First-principles data

formula & space group & method & result & experiment \\
\hline
WIr$_{3}$ & Pm$\bar{3}$m & PBE & average volume per atom 14.8 A^3/atom & WIr3 (P63/mmc): volume = 14.35 Å³/atom (diffraction) \\
AlO(OH) & Cmc21 & r²SCAN+rVV10 & ρ 3.15 g/cm³; energy above the convex hull of competing phases 14 meV/atom; cohesive energy of the solid 5.48 eV/atom & AlO(OH) (diaspore, Pnma): density = 3.4 g/cm³ (specific gravity) \\